First-principles data

Calculations on Ba2SiO4 [Fddd, No. 70] with HSE yield a volume of 17.5 Å³ per atom. In the lab, Ba2SiO4 (Pnma) shows a volume of 15.84 Å³/atom (diffraction).